First-principles data

CrAs2 [C2/m, no. 12], +3% uniaxial strain along [001] by DFT-r2SCAN => density of states N(E) averaged over approximately E_F ± 0.2 eV 0.297 states/eV per atom, ΔE vs. the undeformed cell 8.939 meV per atom, longitudinal stress in uniaxial tension (+) or compression (−) 6.479 GPa
LiVPd2 [P4/mmm, no. 123] by DFT-PBEsol => density of states N(E) averaged over approximately E_F ± 0.2 eV 0.818 states/eV per atom, mean magnitude of the group velocity on the Fermi surface 3.646 10⁵ m/s, shear modulus (VRH average) 56.45 GPa, isotropic Young's modulus in the Voigt–Reuss–Hill (VRH) scheme 141.9 GPa, C11 261.7 GPa, C12 49.14 GPa
Ti3MoC2N2 [P4mm, no. 99] by HISS => density of states N(E) averaged over approximately E_F ± 0.2 eV 0.322 states/eV per atom
ScPd4ZnGa2 [P4/mmm, no. 123] by r2SCAN+D3(BJ)-ATM => density of states N(E) averaged over approximately E_F ± 0.2 eV 0.463 states/eV per atom
A15 Nb3Sn [Pm-3n, no. 223], -0.8% uniaxial strain along [001] by r2SCAN+D3(BJ)-ATM => density of states N(E) averaged over approximately E_F ± 0.2 eV 1.312 states/eV per atom, ΔE vs. the undeformed cell -0.154 meV per atom, longitudinal stress in uniaxial tension (+) or compression (−) -0.521 GPa
RhPt2Sn2 [P-3m1, no. 164], on the lattice of RhPt2Ga2 by DFT-PBEsol => density of states N(E) averaged over approximately E_F ± 0.2 eV 0.607 states/eV per atom
tetragonal BaNi2As2 by DFT-r2SCAN => density of states N(E) averaged over approximately E_F ± 0.2 eV 0.711 states/eV per atom, ħω_p (directional average) 4.566 eV, free-carrier plasma energy in the ab plane 5.237 eV, ħω_p,c 2.772 eV, bulk resistivity × MFP, directional mean 11.71 10⁻¹⁶ Ω m², (ρλ)_ab 9.000 10⁻¹⁶ Ω m²; vs observed: plasma energy = 4.67 eV (single crystal, in the basal plane, 300 K, reflectance), plasma energy = 4.33 eV (single crystal, in the basal plane, 300 K, reflectance)
HfC2 [P6/mmm, no. 191], on the lattice of HfB2 by DFT (LDA) => density of states N(E) averaged over approximately E_F ± 0.2 eV 0.293 states/eV per atom, mean magnitude of the group velocity on the Fermi surface 8.451 10⁵ m/s
WCuAl [Imma, no. 74] by optB88-vdW => density of states N(E) averaged over approximately E_F ± 0.2 eV 0.326 states/eV per atom
HfAgGa [P-6m2, no. 187] by DFT-HSE06 => density of states N(E) averaged over approximately E_F ± 0.2 eV 0.413 states/eV per atom, mean magnitude of the group velocity on the Fermi surface 5.887 10⁵ m/s
Hf4InAl [P-6m2, no. 187], on the lattice of Sc4InAl by SOGGA11 => density of states N(E) averaged over approximately E_F ± 0.2 eV 1.034 states/eV per atom
ZrMo2C2 [Immm] by DFT-r2SCAN => density of states N(E) averaged over approximately E_F ± 0.2 eV 0.553 states/eV per atom, ħω_p (directional average) 4.889 eV, bulk resistivity × MFP, directional mean 10.54 10⁻¹⁶ Ω m²
Mo2NbSb [P4_2/mmc, no. 131] by DFT (LDA) => density of states N(E) averaged over approximately E_F ± 0.2 eV 0.534 states/eV per atom
Mg6AuGa [I4/mmm, no. 139] by optB86b-vdW => density of states N(E) averaged over approximately E_F ± 0.2 eV 0.342 states/eV per atom
Mo2W3C5 [Amm2, no. 38] by DFT-HSE06 => density of states N(E) averaged over approximately E_F ± 0.2 eV 0.120 states/eV per atom
Fe4Cu5 [I4/mmm, no. 139] by DFT-r2SCAN => density of states N(E) averaged over approximately E_F ± 0.2 eV 0.555 states/eV per atom, spin polarization near the Fermi level -55.74 %, shear modulus (VRH average) 47.02 GPa, isotropic Young's modulus in the Voigt–Reuss–Hill (VRH) scheme 128.1 GPa, C11 220.6 GPa, C12 103.5 GPa
AuInSn2 [P4/mmm, no. 123] by DFT-PBEsol (remark: doubtful) => density of states N(E) averaged over approximately E_F ± 0.2 eV 0.440 states/eV per atom, mean magnitude of the group velocity on the Fermi surface 8.228 10⁵ m/s
SnPt2Se6 [P-3m1], +1.5% biaxial strain in the (0001) plane by HSE06+D3(BJ) => density of states N(E) averaged over approximately E_F ± 0.2 eV 0.090 states/eV per atom, ΔE vs. the undeformed cell 5.309 meV per atom, average of the two in-plane principal stresses (tension taken as positive) 2.629 GPa
ScRhAu2 [P4/mmm, no. 123] by DFT (LDA) => density of states N(E) averaged over approximately E_F ± 0.2 eV 0.167 states/eV per atom
PtPdSi4 [P4/mmm], at 15 GPa by DFT-r2SCAN => density of states N(E) averaged over approximately E_F ± 0.2 eV 0.186 states/eV per atom
Ta3Pb [P4/mmm] by DFT-HSE06 => density of states N(E) averaged over approximately E_F ± 0.2 eV 0.398 states/eV per atom, mean magnitude of the group velocity on the Fermi surface 4.428 10⁵ m/s
Mg3AgCu2 [P4/mmm, no. 123] by AM05 => density of states N(E) averaged over approximately E_F ± 0.2 eV 0.305 states/eV per atom
MnIn [P6/mmm] by DFT-r2SCAN => density of states N(E) averaged over approximately E_F ± 0.2 eV 0.485 states/eV per atom, spin polarization near the Fermi level -43.42 %, maximum atom-resolved spin moment 3.892 Bohr magnetons
V4Cr [I4/m, no. 87] by OFR2 => density of states N(E) averaged over approximately E_F ± 0.2 eV 1.416 states/eV per atom